ZrSi₂O₆ (#21) (ε_[100] = +1%, uniaxial) was studied in DFT (PBE), where its energy relative to the unstrained structure equals 0.480 meV/atom and its axial stress under uniaxial loading (tensile positive) equals 0.979 GPa.
Within DFT (PBEsol), Al₅BSb₆ (#156) is found to have a volume per atom of 27.4 Å³/atom.
Within DFT (PBE), Tm₂NdCo₁₁C₄ (#191) is found to have a volume per atom of 11.6 Å³/atom.
As measured, Ag3AsSe3 (R3c) has a = 11.299, c = 8.759 Å (diffraction). Within DFT (r2SCAN), Ag₃AsSe₃ (#161) is found to have a lattice parameter a of 11.37 Å, a unit-cell edge length c of 8.965 Å, a mass density of 6.306 g/cc, an average distance from each atom to its closest neighbor of 2.486 Å, a distance from silver to the closest atom in its first coordination shell of 2.556 Å and a longest Ag–neighbour distance in the first coordination sphere of 2.842 Å.
wurtzite CdTe (under biaxial strain of +1% in the (0001) plane) was studied in SevenNet-0 (machine-learned potential), where its lowest zone-center optical phonon frequency (negative if imaginary) equals 30.75 cm^-1.
SrSnTe₃ (#194) was studied in DFT (PBEsol), where its heat of formation equals -0.54 eV atom⁻¹.
Within SevenNet-l3i5 (machine-learned potential), La2TiFeO6 (P4/mmm) is found to have a Voigt–Reuss–Hill shear modulus of 56.32 GPa, a Hill Young's modulus EH of 149.3 GPa, an elastic constant C11 of 206.0 GPa, an elastic constant C12 of 108.6 GPa, an elastic constant C13 of 98.04 GPa and an elastic constant C33 of 262.9 GPa.
CsCl-type CoGa (ε_[110] = -1.2%, uniaxial) was studied in AM05 (remark: without LO-TO splitting), where its top zone-centre optical mode equals 249 cm^-1.
In2SeS (Cm) (Cm order with 50% unlike pairs) was studied in PBE+D3(BJ), where its total energy with respect to the Cm configuration with 39% unlike-atom pairs equals -0.917 meV/atom.
Zn₂STe (#156) was studied in DFT (r2SCAN), where its volume per atom equals 23.9 Å³/atom.
WMoS₂Se₂ (#187) was studied in PBE+D3(BJ) (remark: doubtful), where its total (electronic + ionic) dielectric constant equals 13.5.
Within LAK, Sn₃Ge₂Si (#8) is found to have a heat of formation of 0.11 eV atom⁻¹.
Experimentally, InP (F-43m) has a density of 4.81 g/cm³. InP (#166) was studied in DFT (PBE), where its lattice parameter a equals 4.190 Å, its unit-cell edge length c equals 20.92 Å, its mass density equals 4.566 g/cc, its average distance from each atom to its closest neighbor equals 2.413 Å and its closest interatomic contact involving indium equals 2.604 Å.
double perovskite La2CrFeO6 (R-3) (-3% uniaxial strain along [0001]) was studied in AM05 (remark: not the ground state), where its N(E) within ~0.2 eV of EF equals 0.664 states/eV per atom, its spin polarization around the Fermi energy equals 14.99 % and its max. atomic spin moment ms equals 3.793 Bohr magnetons.
In the lab, CaCl2 (Pnnm) shows a volume of 28.09 Å³/atom (diffraction). orthorhombic CaCl₂ (#58) was studied in PET-OMAD-S (machine-learned potential), where its volume per atom equals 27.7 Å³/atom.
Within DFT (PBEsol), Y₃Sc₃InN₇ (#160) (+1.5% (0001) biaxial strain, out-of-plane dimension fixed) is found to have a computed VBM–CBM gap of 0.27 eV.
A sheet of MoS₃ (under an in-plane biaxial strain of +0.5%) was studied in hybrid DFT (HSE06), where its EA equals 5.56 eV.
BaMo6S8 (R-3) was studied in BLYP, where its N(E) within ~0.4 eV of EF equals 0.486 states/eV per atom.
α-quartz GeO₂ (#154) (ε_[11̄00] = +1.5%, uniaxial) was studied in WC (remark: doubtful), where its hole effective mass (harmonic mean over directions) equals 8.117 mₑ.
Ba₂HfTiO₆ (#123) (pressurized to 1.5 GPa) was studied in DFT (PBEsol), where its lowest zone-center optical phonon frequency (negative if imaginary) equals -245.2 cm^-1, its average ε∞ equals 5.607 and its polarization-averaged long-wavelength refractive index equals 2.368.
Within SevenNet-l3i5 (machine-learned potential), FeNiCdPb (#99) is found to have a heat of formation of 0.35 eV atom⁻¹.
Within DFT (PBE), InGaAl₂O₆ (#146) (under biaxial strain of -0.8% in the (0001) plane) is found to have a volume per atom of 10.0 Å³/atom.
Within DFT (PBE), Pt₂Au₂CdGe (#187) (pressurized to 3 GPa) is found to have a N(E) within ~0.2 eV of EF of 0.392 states/eV per atom.
Hf₃ZrO₈ (#1) (under biaxial strain of +0.5% in the (001) plane) was studied in PBE0@PBE, where its computed VBM–CBM gap equals 6.80 eV.